Relaxed structures from a DFT study of interstitial Ti in MoSe2 (P63/mmc)

They can include metastable forms and reference structures, such as a clean host or a free molecule. Learned potentials proposed many of the starting structures, and made any amorphous part.

A periodic cell (Mo18Se36Ti, charge -1, atomic moments summing to 2.5 μB), relaxed in r2SCAN+rVV10:
55
Lattice="9.916 0 0 4.958 8.5875 0 0 0 13.0926" pbc="T T T"
Se 1.69 0.941 1.491
Se 4.984 0.936 1.476
Se 8.296 0.955 1.529
Se 3.352 3.837 1.476
Se 6.623 3.827 1.49
Se 9.939 3.786 1.52
Se 4.983 6.675 1.503
Se 8.282 6.659 1.511
Se 11.59 6.675 1.491
Mo 3.352 1.933 3.122
Mo 6.585 1.93 3.135
Mo 9.977 1.863 3.149
Mo 11.624 4.763 3.139
Mo 8.257 4.744 3.158
Mo 4.985 4.773 3.166
Mo 6.632 7.62 3.155
Mo 9.935 7.615 3.165
Mo 13.233 7.595 3.157
Se 1.829 0.924 4.836
Se 4.969 0.955 4.802
Se 3.34 3.822 4.819
Se 6.62 3.813 4.831
Se 9.972 3.853 4.815
Se 4.984 6.677 4.84
Se 8.288 6.66 4.82
Se 11.585 6.652 4.817
Se 8.037 0.845 4.901
Ti 9.893 1.78 6.07
Se 3.291 1.891 8.24
Se 6.63 1.885 8.234
Se 11.556 4.75 8.236
Se 4.963 4.765 8.23
Se 8.276 4.757 8.238
Se 6.614 7.647 8.235
Se 9.916 7.622 8.229
Se 13.218 7.647 8.229
Se 9.929 1.918 8.431
Mo 4.967 0.958 9.893
Mo 3.306 3.811 9.889
Mo 6.625 3.797 9.89
Mo 4.963 6.694 9.888
Mo 8.256 6.669 9.89
Mo 11.581 6.663 9.89
Mo 1.711 0.917 9.963
Mo 8.22 0.921 9.957
Mo 9.923 3.882 9.963
Se 4.965 4.769 11.53
Se 9.917 7.622 11.535
Se 3.338 1.918 11.576
Se 6.59 1.909 11.578
Se 9.92 1.904 11.586
Se 8.234 4.783 11.574
Se 11.604 4.783 11.581
Se 6.616 7.593 11.575
Se 13.217 7.599 11.571

A periodic cell (Mo18Se36Ti, charge -1, atomic moments summing to 2.7 μB), relaxed in r2SCAN+rVV10 with forces of up to 0.27 eV/Å left:
55
Lattice="9.916 0 0 4.958 8.5875 0 0 0 13.0926" pbc="T T T"
Se 1.69 0.94 1.579
Se 4.986 0.947 1.586
Se 8.284 0.936 1.598
Se 3.321 3.822 1.605
Se 6.624 3.813 1.586
Se 9.944 3.805 1.598
Se 4.976 6.663 1.601
Se 8.289 6.683 1.581
Se 11.601 6.66 1.596
Mo 3.326 1.898 3.248
Mo 6.627 1.909 3.243
Mo 9.961 1.873 3.237
Mo 8.275 4.78 3.231
Mo 6.635 7.629 3.249
Mo 9.943 7.619 3.248
Mo 4.976 4.758 3.259
Mo 11.586 4.771 3.268
Mo 13.237 7.607 3.261
Se 1.69 0.942 4.914
Se 4.983 0.946 4.908
Se 8.291 0.97 4.919
Se 3.325 3.805 4.927
Se 6.662 3.807 4.913
Se 9.909 3.783 4.915
Se 4.986 6.67 4.922
Se 8.29 6.682 4.91
Se 11.585 6.676 4.93
Ti 8.341 2.883 6.967
Se 6.485 1.818 8.103
Se 10.103 1.752 8.098
Se 8.226 4.954 8.128
Se 3.315 1.862 8.225
Se 4.942 4.761 8.151
Se 11.587 4.753 8.163
Se 6.625 7.613 8.187
Se 9.914 7.63 8.207
Se 13.226 7.593 8.154
Mo 8.29 0.949 9.778
Mo 3.319 3.806 9.831
Mo 6.604 3.802 9.79
Mo 9.91 3.768 9.78
Mo 4.978 6.663 9.842
Mo 11.573 6.662 9.829
Mo 1.702 0.87 9.911
Mo 4.948 0.913 9.901
Mo 8.262 6.737 9.902
Se 3.32 1.914 11.543
Se 6.649 1.902 11.468
Se 9.916 1.893 11.466
Se 4.98 4.742 11.482
Se 8.275 4.733 11.453
Se 11.54 4.734 11.457
Se 13.225 7.643 11.466
Se 6.596 7.591 11.571
Se 9.957 7.604 11.553

A periodic cell (Mo18Se36Ti, charge +1, atomic moments summing to 2.6 μB), relaxed in r2SCAN+rVV10 with forces of up to 0.30 eV/Å left:
55
Lattice="9.916 0 0 4.958 8.5875 0 0 0 13.0926" pbc="T T T"
Se 4.916 0.918 1.549
Se 8.247 0.915 1.55
Se 6.572 3.801 1.544
Se 9.913 3.8 1.548
Se 8.244 6.682 1.543
Se 1.651 0.921 1.552
Se 3.281 3.795 1.561
Se 4.934 6.666 1.565
Se 11.556 6.662 1.567
Mo 3.28 1.879 3.224
Mo 6.563 1.859 3.177
Mo 9.917 1.863 3.185
Mo 4.911 4.763 3.217
Mo 8.239 4.783 3.169
Mo 11.561 4.759 3.223
Mo 6.593 7.608 3.224
Mo 9.889 7.605 3.224
Mo 13.2 7.594 3.231
Se 8.247 0.936 4.838
Se 6.581 3.8 4.802
Se 9.895 3.795 4.818
Se 1.634 0.93 4.883
Se 4.94 0.93 4.877
Se 3.286 3.797 4.882
Se 4.942 6.657 4.893
Se 8.244 6.653 4.883
Se 11.549 6.657 4.889
Ti 8.181 2.94 6.536
Se 3.263 1.909 8.231
Se 4.916 4.769 8.241
Se 11.524 4.768 8.24
Se 6.569 7.628 8.224
Se 9.873 7.628 8.223
Se 13.179 7.635 8.234
Se 6.572 1.932 8.312
Se 9.876 1.898 8.283
Se 8.211 4.747 8.311
Mo 1.629 0.944 9.89
Mo 4.905 0.944 9.886
Mo 8.23 0.927 9.937
Mo 3.268 3.824 9.896
Mo 9.91 3.824 9.94
Mo 4.914 6.678 9.893
Mo 8.224 6.701 9.889
Mo 11.533 6.683 9.891
Mo 6.531 3.84 9.962
Se 3.264 1.902 11.549
Se 6.572 7.631 11.548
Se 9.874 7.631 11.548
Se 6.552 1.89 11.574
Se 9.891 1.894 11.569
Se 4.886 4.787 11.58
Se 8.226 4.786 11.574
Se 11.546 4.784 11.57
Se 13.179 7.611 11.566

A periodic cell (Mo38Se76Ti, charge +1, atomic moments summing to 2.6 μB), relaxed in r2SCAN+rVV10:
115
Lattice="-11.5687 -8.5875 0 -13.2214 5.725 0 -6.6107 0 -13.0926" pbc="T T T"
Se -16.522 -7.638 -11.496
Se -24.783 -4.794 -11.505
Se -21.47 -4.796 -11.504
Se -18.171 -4.782 -11.495
Se -14.885 -4.773 -11.511
Se -26.462 -1.934 -11.536
Se -23.124 -1.943 -11.541
Se -19.792 -1.931 -11.53
Se -16.515 -1.912 -11.493
Se -13.224 -1.897 -11.508
Se -9.905 -1.879 -11.537
Se -14.863 0.949 -11.494
Se -8.249 0.95 -11.494
Se -24.803 0.96 -11.543
Se -21.449 0.959 -11.541
Se -18.151 0.951 -11.505
Se -11.559 0.95 -11.494
Se -19.81 3.823 -11.507
Se -16.516 3.806 -11.494
Mo -23.127 -3.854 -9.853
Mo -13.243 -3.805 -9.862
Mo -24.81 -0.983 -9.914
Mo -21.446 -0.978 -9.909
Mo -23.126 1.94 -9.916
Mo -19.794 1.918 -9.855
Mo -18.17 -6.686 -9.832
Mo -14.862 -6.685 -9.849
Mo -26.43 -3.821 -9.846
Mo -19.826 -3.822 -9.844
Mo -16.525 -3.823 -9.836
Mo -18.173 -0.959 -9.843
Mo -14.866 -0.954 -9.833
Mo -11.557 -0.964 -9.847
Mo -8.254 -0.964 -9.846
Mo -16.511 1.9 -9.832
Mo -13.214 1.897 -9.832
Mo -9.903 1.895 -9.833
Mo -18.166 4.77 -9.836
Se -11.567 -4.773 -8.28
Se -23.127 -1.918 -8.263
Se -21.471 0.951 -8.268
Se -16.508 -7.633 -8.178
Se -21.474 -4.786 -8.179
Se -18.178 -4.775 -8.175
Se -14.871 -4.774 -8.185
Se -26.425 -1.909 -8.195
Se -19.831 -1.91 -8.192
Se -16.523 -1.911 -8.176
Se -13.215 -1.912 -8.183
Se -9.906 -1.925 -8.194
Se -14.863 0.948 -8.167
Se -11.557 0.937 -8.176
Se -8.25 0.937 -8.175
Se -18.163 0.952 -8.179
Se -19.815 3.816 -8.182
Se -16.509 3.816 -8.178
Se -13.212 3.805 -8.18
Ti -23.154 0.037 -6.546
Se -18.188 -6.669 -4.923
Se -14.887 -6.67 -4.91
Se -23.145 -3.795 -4.897
Se -19.835 -3.808 -4.91
Se -16.526 -3.81 -4.915
Se -13.219 -3.811 -4.895
Se -18.18 -0.946 -4.907
Se -14.872 -0.947 -4.914
Se -11.577 -0.936 -4.908
Se -8.271 -0.938 -4.908
Se -4.974 -0.949 -4.912
Se -19.848 1.914 -4.894
Se -16.543 1.913 -4.913
Se -13.232 1.929 -4.915
Se -9.925 1.928 -4.914
Se -14.89 4.777 -4.908
Se -11.578 -6.67 -4.822
Se -9.924 -3.801 -4.815
Se -21.488 -0.944 -4.821
Mo -18.185 -4.765 -3.259
Mo -16.527 -1.898 -3.255
Mo -14.881 0.965 -3.259
Mo -11.579 0.972 -3.256
Mo -8.268 0.97 -3.257
Mo -4.971 0.968 -3.258
Mo -16.538 3.822 -3.254
Mo -13.256 -7.638 -3.235
Mo -21.493 -4.756 -3.246
Mo -14.878 -4.761 -3.245
Mo -11.607 -4.743 -3.174
Mo -8.238 -4.742 -3.175
Mo -23.144 -1.933 -3.179
Mo -19.811 -1.912 -3.233
Mo -13.225 -1.899 -3.244
Mo -9.924 -1.863 -3.232
Mo -6.621 -1.9 -3.243
Mo -18.189 0.964 -3.242
Mo -13.229 3.832 -3.246
Se -14.9 -6.672 -1.585
Se -23.145 -3.841 -1.557
Se -19.827 -3.821 -1.586
Se -16.538 -3.808 -1.598
Se -13.26 -3.789 -1.555
Se -6.588 -3.788 -1.553
Se -18.168 -0.949 -1.582
Se -14.882 -0.938 -1.595
Se -11.582 -0.922 -1.583
Se -8.266 -0.924 -1.582
Se -4.966 -0.938 -1.596
Se -16.529 1.917 -1.594
Se -13.233 1.918 -1.597
Se -9.922 1.918 -1.596
Se -6.619 1.92 -1.597
Se -14.894 4.77 -1.584
Se -11.6 -6.684 -1.548
Se -9.924 -3.777 -1.546
Se -21.47 -0.958 -1.548

A periodic cell (Mo18Se36Ti, charge +4), relaxed in HSE06:
55
Lattice="9.916 0 0 4.958 8.5875 0 0 0 13.0926" pbc="T T T"
Ti 9.91 0.005 0.043
Se 1.707 0.987 1.571
Se 4.956 0.957 1.608
Se 8.205 0.994 1.564
Se 3.303 3.821 1.604
Se 6.618 3.825 1.589
Se 9.92 3.853 1.598
Se 4.961 6.616 1.566
Se 8.292 6.673 1.601
Se 11.545 6.671 1.604
Mo 3.314 1.918 3.232
Mo 6.593 1.924 3.228
Mo 9.91 1.922 3.195
Mo 4.96 4.749 3.228
Mo 8.253 4.767 3.24
Mo 11.571 4.769 3.247
Mo 6.617 7.625 3.199
Mo 9.914 7.64 3.249
Mo 13.209 7.629 3.199
Se 1.641 0.953 4.843
Se 8.272 0.957 4.842
Se 4.96 6.689 4.843
Se 4.962 0.972 4.886
Se 3.317 3.818 4.886
Se 6.605 3.816 4.886
Se 9.915 3.803 4.87
Se 8.247 6.689 4.873
Se 11.591 6.695 4.876
Se 3.286 1.894 8.205
Se 6.625 1.898 8.209
Se 9.914 1.903 8.24
Se 4.959 4.78 8.21
Se 8.272 4.774 8.206
Se 11.553 4.771 8.205
Se 6.606 7.629 8.238
Se 9.911 7.611 8.205
Se 13.228 7.633 8.24
Mo 4.96 0.948 9.835
Mo 3.303 3.818 9.836
Mo 6.621 3.82 9.843
Mo 1.666 0.959 9.875
Mo 8.256 0.963 9.879
Mo 9.914 3.835 9.864
Mo 4.964 6.663 9.878
Mo 8.276 6.666 9.864
Mo 11.562 6.671 9.859
Se 3.326 1.915 11.477
Se 6.584 1.914 11.481
Se 9.916 1.946 11.52
Se 4.954 4.738 11.483
Se 8.254 4.763 11.498
Se 11.573 4.765 11.483
Se 6.642 7.608 11.521
Se 9.917 7.633 11.48
Se 13.191 7.609 11.514

A periodic cell (Mo18Se36Ti, charge +4), relaxed in HSE06:
55
Lattice="9.916 0 0 4.958 8.5875 0 0 0 13.0926" pbc="T T T"
Ti 4.953 8.578 0.01
Se 1.666 0.997 1.697
Se 4.956 0.952 1.673
Se 8.254 1.007 1.689
Se 3.302 3.813 1.674
Se 6.614 3.814 1.664
Se 9.917 3.834 1.684
Se 4.97 6.634 1.662
Se 8.278 6.673 1.677
Se 11.555 6.672 1.676
Mo 3.32 1.915 3.312
Mo 6.587 1.916 3.307
Mo 9.912 1.936 3.337
Mo 4.956 4.747 3.302
Mo 8.252 4.766 3.319
Mo 11.57 4.768 3.321
Mo 6.617 7.627 3.302
Mo 9.913 7.637 3.318
Mo 13.211 7.629 3.294
Se 1.662 0.958 4.939
Se 8.254 0.957 4.935
Se 3.316 3.818 4.949
Se 6.6 3.814 4.948
Se 4.957 6.678 4.921
Se 8.257 6.686 4.943
Se 11.583 6.691 4.941
Se 4.961 0.962 4.952
Se 9.916 3.836 4.96
Se 3.293 1.899 8.143
Se 6.615 1.903 8.142
Se 4.958 4.753 8.128
Se 8.275 4.774 8.14
Se 11.556 4.769 8.138
Se 9.911 7.625 8.134
Se 13.21 7.629 8.147
Se 9.916 1.911 8.162
Se 6.621 7.63 8.15
Mo 1.664 0.959 9.787
Mo 4.961 0.951 9.767
Mo 8.256 0.962 9.781
Mo 3.304 3.82 9.765
Mo 6.622 3.822 9.767
Mo 9.918 3.838 9.786
Mo 4.962 6.653 9.75
Mo 8.286 6.673 9.78
Mo 11.553 6.673 9.775
Se 3.317 1.915 11.408
Se 6.596 1.914 11.408
Se 9.907 1.941 11.423
Se 4.957 4.755 11.401
Se 8.259 4.772 11.422
Se 11.571 4.774 11.413
Se 6.619 7.589 11.397
Se 9.918 7.636 11.414
Se 13.208 7.594 11.387

A periodic cell (Mo18Se36Ti, charge +3, net moment 1 μB), relaxed in HSE06:
55
Lattice="9.916 0 0 4.958 8.5875 0 0 0 13.0926" pbc="T T T"
Ti 14.866 8.583 0.008
Se 4.953 0.955 1.648
Se 8.236 1.005 1.644
Se 3.3 3.818 1.645
Se 6.612 3.821 1.637
Se 9.917 3.84 1.648
Se 4.98 6.634 1.641
Se 8.28 6.675 1.648
Se 11.553 6.675 1.646
Se 1.683 0.982 1.661
Mo 3.317 1.918 3.282
Mo 6.588 1.919 3.275
Mo 9.912 1.93 3.284
Mo 4.954 4.747 3.274
Mo 8.254 4.768 3.287
Mo 11.568 4.77 3.288
Mo 6.622 7.624 3.278
Mo 9.913 7.637 3.289
Mo 13.213 7.631 3.258
Se 1.655 0.959 4.912
Se 4.96 0.964 4.928
Se 8.258 0.957 4.903
Se 3.312 3.819 4.928
Se 6.601 3.813 4.926
Se 9.915 3.822 4.927
Se 4.955 6.678 4.901
Se 8.261 6.682 4.925
Se 11.586 6.692 4.917
Se 3.29 1.897 8.167
Se 6.613 1.906 8.16
Se 9.918 1.911 8.184
Se 4.959 4.765 8.159
Se 8.274 4.774 8.162
Se 11.56 4.769 8.159
Se 6.616 7.63 8.181
Se 9.912 7.622 8.159
Se 13.217 7.628 8.174
Mo 1.662 0.957 9.823
Mo 4.961 0.951 9.797
Mo 8.252 0.964 9.807
Mo 3.305 3.818 9.797
Mo 6.62 3.82 9.799
Mo 9.92 3.838 9.813
Mo 4.963 6.659 9.801
Mo 8.285 6.67 9.812
Mo 11.556 6.669 9.805
Se 3.32 1.912 11.438
Se 6.594 1.912 11.437
Se 9.898 1.945 11.444
Se 4.957 4.748 11.437
Se 11.574 4.769 11.441
Se 6.632 7.591 11.442
Se 9.92 7.633 11.439
Se 13.193 7.607 11.423
Se 8.261 4.767 11.45

A periodic cell (Mo18Se36Ti, charge +2, net moment 2 μB), relaxed in HSE06:
55
Lattice="9.916 0 0 4.958 8.5875 0 0 0 13.0926" pbc="T T T"
Se 1.685 0.976 1.721
Se 4.959 0.961 1.684
Se 8.232 0.977 1.716
Se 3.307 3.822 1.682
Se 6.612 3.822 1.675
Se 9.917 3.828 1.683
Se 4.959 6.648 1.718
Se 8.269 6.682 1.684
Se 11.566 6.683 1.686
Mo 3.321 1.921 3.322
Mo 6.59 1.923 3.32
Mo 9.912 1.924 3.332
Mo 4.957 4.749 3.32
Mo 8.257 4.77 3.318
Mo 11.567 4.771 3.32
Mo 6.621 7.625 3.334
Mo 9.912 7.636 3.321
Mo 13.205 7.626 3.335
Se 1.663 0.964 4.957
Se 4.961 0.962 4.963
Se 8.255 0.965 4.958
Se 3.309 3.822 4.963
Se 6.61 3.82 4.963
Se 9.916 3.826 4.96
Se 4.959 6.672 4.959
Se 8.269 6.679 4.961
Se 11.565 6.681 4.963
Se 3.309 1.907 8.123
Se 6.605 1.908 8.125
Se 9.914 1.915 8.127
Se 4.958 4.761 8.126
Se 8.264 4.768 8.123
Se 11.564 4.766 8.123
Se 6.618 7.622 8.128
Se 9.912 7.625 8.123
Se 13.211 7.623 8.129
Mo 1.669 0.961 9.751
Mo 4.961 0.952 9.765
Mo 8.253 0.963 9.752
Mo 3.307 3.817 9.766
Mo 6.616 3.818 9.768
Mo 9.916 3.838 9.766
Mo 4.962 6.663 9.754
Mo 8.283 6.664 9.766
Mo 11.552 6.666 9.764
Se 3.308 1.905 11.4
Se 6.604 1.905 11.402
Se 9.914 1.94 11.368
Se 4.956 4.76 11.403
Se 8.262 4.765 11.411
Se 11.567 4.766 11.404
Se 6.642 7.611 11.37
Se 9.915 7.627 11.402
Se 13.188 7.612 11.365
Ti -0.001 0 13.089

A periodic cell (Mo18Se36Ti, charge +1, net moment 3 μB), relaxed in HSE06:
{"group": "P-1", "cell": {"a": 9.916, "b": 9.916, "c": 13.093, "alpha": 90.0, "beta": 90.0, "gamma": 120.0}, "sites": [["Mo", "2i", 0.1114, 0.5561, 0.7451], ["Mo", "2i", 0.1123, 0.886, 0.7422], ["Mo", "2i", 0.1126, 0.2272, 0.7422], ["Mo", "2i", 0.2236, 0.447, 0.2549], ["Mo", "2i", 0.2237, 0.7764, 0.2545], ["Mo", "2i", 0.2253, 0.1126, 0.2575], ["Mo", "2i", 0.4445, 0.8892, 0.7453], ["Mo", "2i", 0.4447, 0.5564, 0.7452], ["Mo", "2i", 0.4468, 0.2235, 0.7456], ["Se", "2i", 0.1117, 0.5559, 0.1296], ["Se", "2i", 0.1118, 0.5563, 0.3798], ["Se", "2i", 0.1124, 0.2234, 0.1339], ["Se", "2i", 0.1126, 0.8893, 0.1341], ["Se", "2i", 0.113, 0.8884, 0.3809], ["Se", "2i", 0.113, 0.2252, 0.3811], ["Se", "2i", 0.2217, 0.1104, 0.8655], ["Se", "2i", 0.2219, 0.7773, 0.8702], ["Se", "2i", 0.2219, 0.4444, 0.8701], ["Se", "2i", 0.2233, 0.1114, 0.6195], ["Se", "2i", 0.2234, 0.7762, 0.6187], ["Se", "2i", 0.2235, 0.4474, 0.6187], ["Se", "2i", 0.4447, 0.2223, 0.13], ["Se", "2i", 0.4448, 0.8889, 0.3798], ["Se", "2i", 0.4449, 0.5558, 0.1295], ["Se", "2i", 0.4451, 0.5564, 0.3799], ["Se", "2i", 0.4452, 0.8896, 0.129], ["Se", "2i", 0.447, 0.2236, 0.3808], ["Ti", "1a", 0, 0, 0]]}

A periodic cell (Mo18Se36Ti, net moment 2 μB), relaxed in HSE06:
55
Lattice="9.916 0 0 4.958 8.5875 0 0 0 13.0926" pbc="T T T"
Se 4.95 0.962 1.696
Se 3.303 3.809 1.696
Se 6.625 3.824 1.689
Se 9.924 3.858 1.666
Se 4.954 6.657 1.743
Se 8.3 6.671 1.667
Se 11.568 6.683 1.686
Se 1.622 0.959 1.773
Se 8.255 0.974 1.752
Mo 3.31 1.912 3.332
Mo 6.588 1.926 3.329
Mo 4.962 4.74 3.326
Mo 8.288 4.786 3.328
Mo 11.561 4.78 3.331
Mo 9.92 7.628 3.33
Mo 9.873 2.033 3.365
Mo 6.681 7.542 3.351
Mo 13.179 7.608 3.353
Se 1.625 0.939 4.948
Se 4.952 0.962 4.965
Se 8.248 0.961 4.968
Se 3.306 3.81 4.964
Se 6.621 3.823 4.962
Se 9.921 3.876 5.01
Se 4.955 6.662 4.964
Se 8.305 6.665 4.998
Se 11.56 6.677 4.986
Se 3.341 1.93 8.085
Se 6.575 1.927 8.083
Se 9.914 1.887 8.14
Se 4.96 4.75 8.105
Se 8.263 4.762 8.123
Se 11.561 4.765 8.122
Se 6.626 7.616 8.113
Se 9.912 7.633 8.126
Se 13.209 7.623 8.115
Mo 1.758 0.971 9.727
Mo 8.162 0.982 9.731
Mo 4.963 6.636 9.723
Mo 4.962 0.97 9.758
Mo 3.315 3.819 9.756
Mo 6.607 3.81 9.759
Mo 9.913 3.837 9.759
Mo 8.288 6.663 9.76
Mo 11.547 6.671 9.756
Se 9.917 1.89 11.315
Se 6.617 7.608 11.342
Se 13.214 7.606 11.341
Se 3.326 1.922 11.413
Se 6.584 1.919 11.423
Se 4.959 4.766 11.393
Se 8.26 4.76 11.4
Se 11.564 4.765 11.392
Se 9.915 7.633 11.392
Ti 9.913 0.01 13.084

A periodic cell (Mo18Se36Ti, charge -1, net moment 3 μB), relaxed in HSE06:
55
Lattice="9.916 0 0 4.958 8.5875 0 0 0 13.0926" pbc="T T T"
Ti 4.962 8.585 0.021
Se 9.909 3.869 1.638
Se 4.964 0.958 1.686
Se 3.295 3.803 1.706
Se 6.615 3.825 1.688
Se 8.302 6.665 1.658
Se 11.562 6.682 1.687
Se 1.638 0.953 1.767
Se 8.261 0.968 1.761
Se 4.943 6.658 1.754
Mo 3.343 1.895 3.337
Mo 6.593 1.929 3.328
Mo 4.956 4.736 3.33
Mo 8.285 4.781 3.322
Mo 11.519 4.779 3.327
Mo 6.703 7.542 3.347
Mo 9.915 7.625 3.328
Mo 9.894 2.078 3.352
Mo 13.151 7.602 3.364
Se 1.628 0.938 4.938
Se 4.97 0.958 4.975
Se 8.274 0.975 4.953
Se 3.294 3.81 4.957
Se 6.618 3.824 4.96
Se 9.909 3.882 5.018
Se 4.96 6.669 4.958
Se 8.306 6.66 4.998
Se 11.545 6.671 4.988
Se 3.318 1.91 8.093
Se 6.569 1.92 8.09
Se 9.918 1.924 8.114
Se 4.951 4.714 8.08
Se 8.248 4.761 8.127
Se 11.566 4.777 8.123
Se 6.622 7.621 8.117
Se 9.917 7.623 8.12
Se 13.249 7.649 8.142
Mo 1.697 0.983 9.722
Mo 8.201 1.048 9.736
Mo 5.001 6.556 9.729
Mo 4.952 0.955 9.757
Mo 3.316 3.805 9.756
Mo 6.581 3.8 9.761
Mo 9.91 3.841 9.758
Mo 8.284 6.66 9.761
Mo 11.559 6.679 9.756
Se 9.934 1.928 11.349
Se 6.626 7.632 11.34
Se 13.248 7.64 11.317
Se 3.302 1.901 11.399
Se 6.574 1.915 11.42
Se 4.95 4.727 11.426
Se 8.248 4.758 11.399
Se 11.568 4.778 11.389
Se 9.921 7.624 11.395

A periodic cell (Mo18Se36Ti, charge -4), relaxed in HSE06 with forces of up to 0.18 eV/Å left:
55
Lattice="9.916 0 0 4.958 8.5875 0 0 0 13.0926" pbc="T T T"
Ti 3.092 1.789 0.741
Se 1.161 0.672 1.337
Se 5.1 0.88 1.573
Se 3.309 3.978 1.574
Se 8.19 0.97 1.727
Se 6.583 3.803 1.676
Se 9.905 3.813 1.663
Se 4.939 6.605 1.714
Se 8.257 6.67 1.663
Se 11.583 6.687 1.661
Mo 9.907 1.908 3.276
Mo 3.629 2.093 3.339
Mo 8.248 4.76 3.298
Mo 11.538 4.799 3.305
Mo 6.607 7.622 3.276
Mo 9.927 7.59 3.306
Mo 13.211 7.614 3.328
Mo 6.585 1.924 3.382
Mo 4.959 4.754 3.382
Se 1.82 1.05 4.765
Se 8.31 0.962 4.95
Se 9.916 3.802 4.92
Se 8.253 6.683 4.919
Se 5.012 0.884 5.012
Se 6.648 3.837 5.005
Se 3.277 3.902 5.008
Se 4.998 6.714 4.957
Se 11.561 6.677 4.951
Se 6.665 1.9 8.134
Se 8.279 4.793 8.146
Se 11.484 4.816 8.058
Se 6.597 7.637 8.141
Se 9.899 7.614 8.114
Se 9.945 1.91 8.155
Se 3.363 1.974 8.23
Se 4.983 4.707 8.188
Se 13.2 7.592 8.172
Mo 1.653 0.938 9.784
Mo 5.088 0.867 9.779
Mo 8.293 0.951 9.781
Mo 6.717 3.775 9.788
Mo 9.939 3.86 9.789
Mo 3.13 4.03 9.779
Mo 11.48 6.632 9.785
Mo 4.979 6.651 9.78
Mo 8.261 6.709 9.785
Se 3.382 1.984 11.308
Se 6.669 1.89 11.431
Se 9.938 1.912 11.409
Se 4.977 4.717 11.373
Se 8.279 4.796 11.435
Se 6.597 7.626 11.422
Se 13.203 7.591 11.395
Se 11.488 4.812 11.52
Se 9.896 7.619 11.459

A periodic cell (Mo18Se36Ti, charge -4), relaxed in HSE06 with forces of up to 0.16 eV/Å left:
55
Lattice="9.916 0 0 4.958 8.5875 0 0 0 13.0926" pbc="T T T"
Ti 3.089 1.777 0.742
Se 1.149 0.674 1.341
Se 5.111 0.883 1.595
Se 3.316 3.979 1.596
Se 8.189 0.965 1.725
Se 6.585 3.806 1.686
Se 9.904 3.817 1.666
Se 4.935 6.611 1.711
Se 8.259 6.672 1.667
Se 11.583 6.683 1.66
Mo 9.897 1.908 3.279
Mo 8.25 4.761 3.303
Mo 11.539 4.806 3.31
Mo 6.601 7.622 3.276
Mo 9.934 7.585 3.311
Mo 13.207 7.612 3.331
Mo 6.591 1.918 3.384
Mo 3.635 2.087 3.359
Mo 4.955 4.763 3.378
Se 1.813 1.049 4.77
Se 9.916 3.803 4.926
Se 8.251 6.686 4.923
Se 5.021 0.876 5.022
Se 8.309 0.96 4.958
Se 6.645 3.837 5.004
Se 3.276 3.903 5.012
Se 4.999 6.716 4.96
Se 11.561 6.674 4.962
Se 9.927 1.899 8.143
Se 8.303 4.793 8.125
Se 11.496 4.806 8.075
Se 6.625 7.642 8.136
Se 9.902 7.609 8.081
Se 6.628 1.906 8.156
Se 3.341 1.954 8.202
Se 4.986 4.735 8.174
Se 13.197 7.593 8.178
Mo 5.029 0.838 9.769
Mo 1.644 0.947 9.778
Mo 8.284 0.952 9.776
Mo 6.731 3.847 9.785
Mo 9.937 3.83 9.785
Mo 3.161 3.982 9.768
Mo 11.455 6.647 9.781
Mo 5.006 6.687 9.777
Mo 8.303 6.696 9.781
Se 3.366 1.968 11.307
Se 6.629 1.895 11.398
Se 9.923 1.901 11.412
Se 4.977 4.742 11.379
Se 8.302 4.796 11.449
Se 6.626 7.633 11.418
Se 13.201 7.594 11.385
Se 11.508 4.802 11.491
Se 9.9 7.615 11.479

A periodic cell (Mo18Se36Ti, charge -3, net moment 1 μB), relaxed in HSE06 with forces of up to 0.35 eV/Å left:
55
Lattice="9.916 0 0 4.958 8.5875 0 0 0 13.0926" pbc="T T T"
Ti 3.181 1.721 0.611
Se 1.25 0.799 1.539
Se 5.176 0.894 1.591
Se 3.312 3.914 1.596
Se 8.221 0.98 1.748
Se 6.618 3.828 1.695
Se 9.894 3.819 1.698
Se 4.945 6.637 1.713
Se 8.262 6.679 1.68
Se 11.584 6.666 1.691
Mo 3.502 1.968 3.313
Mo 8.259 4.787 3.335
Mo 11.531 4.775 3.33
Mo 6.599 7.586 3.324
Mo 9.928 7.593 3.327
Mo 13.209 7.614 3.344
Mo 6.619 1.975 3.406
Mo 9.837 1.951 3.374
Mo 4.99 4.753 3.364
Se 1.745 1.013 4.85
Se 4.998 0.91 4.997
Se 8.26 0.945 5.017
Se 3.295 3.831 4.965
Se 9.912 3.849 4.988
Se 6.636 3.863 5.021
Se 4.971 6.685 4.98
Se 8.27 6.699 4.962
Se 11.565 6.667 4.966
Se 6.62 1.918 8.131
Se 9.935 1.917 8.136
Se 4.992 4.794 8.109
Se 8.267 4.776 8.13
Se 11.519 4.81 8.093
Se 6.612 7.594 8.09
Se 9.905 7.579 8.088
Se 13.218 7.628 8.146
Se 3.319 1.949 8.169
Mo 1.642 0.845 9.744
Mo 5.017 0.829 9.733
Mo 3.278 4.009 9.737
Mo 8.273 0.96 9.76
Mo 6.634 3.849 9.768
Mo 9.921 3.863 9.768
Mo 4.984 6.677 9.768
Mo 8.262 6.676 9.77
Mo 11.532 6.672 9.767
Se 3.348 1.969 11.213
Se 6.614 1.902 11.38
Se 9.935 1.908 11.382
Se 4.977 4.792 11.414
Se 8.267 4.774 11.419
Se 11.534 4.806 11.434
Se 6.617 7.608 11.441
Se 9.903 7.601 11.436
Se 13.217 7.635 11.391
